| Crystal | Space group | System | Functional | Remark | Result | expt. |
|---|---|---|---|---|---|---|
| rhombohedral GdIrO3 | No. 148 | - | r2SCAN | - | formation energy -2.04 eV atom⁻¹ | - |
| triclinic Ba8W8C15 | No. 1 | - | r²SCAN+rVV10 | - | V/N 20.1 Å^3/atom | - |
| ScSi | P-62m | - | r2SCAN | - | crystallographic density Dx 2.99 g/cm^3; E_compound − E_competing phases 184 meV atom⁻¹; atomisation energy per atom 5.03 eV atom⁻¹; electronic density of states at the Fermi level N(EF) 0.27 per eV per atom | ScSi (Cmcm): density 3.363 g/cm³ (X-ray) |
| orthorhombic Ca3IrO5 | No. 51 | - | r2SCAN | the magnetic order is undecided | magnetization M 0.00 Bohr magnetons per atom | - |
| orthorhombic PbGe2O6 | No. 60 | - | HSE06 | - | theoretical direct band gap 2.26 eV | - |
| KSnS | P-3m1 | - | a learned potential, on a structure that the potential relaxed and DFT didn't | - | equilibrium volume V0 from ML force field relaxation only (no DFT relaxation) 34.30 Å^3/atom; MLFF formation energy E_form of the MLFF-optimised structure without DFT re-optimisation -0.779 eV atom⁻¹; MLIP energy above competing phases (MLIP-relaxed structure, no DFT relaxation) 159 meV atom⁻¹ | - |
| Sr5O3 | I4/mmm | - | r2SCAN | - | formation energy -2.09 eV atom⁻¹ | - |
| monoclinic CrVO(PO4) | No. 15 | - | r2SCAN | - | largest site-resolved magnetic moment 2.31 Bohr magnetons; spontaneous magnetization 0.00 T; energy gain of the FM state over the most stable alternative spin configuration -218 meV per magnetic atom | - |
| orthorhombic ordered In0.5Ga0.5Sb2 | No. 22 | - | r²SCAN+rVV10 | - | formation energy 0.04 eV atom⁻¹ | - |
| cubic Hf2FeAl3 | No. 212 | - | r2SCAN | - | E_compound − E_competing phases -27 meV atom⁻¹; electronic density of states at the Fermi level N(EF) 0.56 per eV per atom | - |
| orthorhombic ScNi2Pd4 | No. 51 | - | r2SCAN | the magnetic order is undecided | largest site-resolved magnetic moment 0.83 Bohr magnetons; spontaneous magnetization 0.18 T; absolute spin polarisation at the Fermi level 43 %; energy gain of the FM state over the most stable alternative spin configuration 0.0 meV per magnetic atom | - |
| MnIr3 | Pm-3m | - | r2SCAN | - | shear modulus μ 163 GPa; elastic modulus (E) 410 GPa | - |
| MnFe6 | P-6m2 | (11-22) surface | r2SCAN | - | surface energy 2.06 J/m² | - |
| monoclinic Nb4Tc2O15 | No. 15 | double counting: following, bands: r2scan, kelvin: 600 | r²SCAN+DMFT at 600 K, paramagnetic | - | paramagnetic DMFT band gap 0.0 eV; DMFT mass enhancement 1/Z 1.36; Sommerfeld coefficient γ per formula unit from DMFT 14.7 mJ/(mol K²); largest long-lived local moment along one axis in paramagnetic DMFT 0.36 Bohr magnetons; largest DMFT instantaneous local moment m_inst along the spin quantisation axis 1.78 Bohr magnetons | - |
| cubic Na3In2 | No. 213 | - | r2SCAN | - | B0 22 GPa | - |
| tetragonal V3Ge2 | No. 127 | treated as non-magnetic | r2SCAN | - | V/N 13.9 Å^3/atom | - |
| Ac2Ni3O9 | I23 | - | HSE06 | - | theoretical Eg 2.25 eV | - |
| zinc-blende InAs | No. 216 | - | r²SCAN+rVV10 | - | B0 60 GPa | bulk modulus 57.9 GPa (from measured elastic constants) |
| trigonal Ti6Mn9Ga2Si | No. 164 | - | r2SCAN | - | formation energy -0.26 eV atom⁻¹ | - |
| orthorhombic GaGeSb | No. 51 | - | r²SCAN+rVV10 | - | crystallographic density Dx 5.46 g/cm^3; E_compound − E_competing phases 103 meV atom⁻¹; atomisation energy per atom 3.33 eV atom⁻¹; electronic density of states at the Fermi level N(EF) 0.12 per eV per atom | - |
| rhombohedral LaFe4Si2 | No. 166 | - | r2SCAN | the magnetic order is undecided | largest site-resolved magnetic moment 2.73 Bohr magnetons; spontaneous magnetization 0.97 T; absolute spin polarisation at the Fermi level 4 %; energy gain of the FM state over the most stable alternative spin configuration 2 meV per magnetic atom | - |
| Ag2Ir2O5 | Cm | - | r2SCAN | - | magnetization M 0.00 Bohr magnetons per atom | - |
| monoclinic Bi2(SO4)3 | No. 15 | - | r²SCAN+rVV10 | - | shear modulus μ 30 GPa; elastic modulus (E) 76 GPa | - |
| alpha-Ca3N2 | - | - | r²SCANh | - | V/N 18.5 Å^3/atom | - |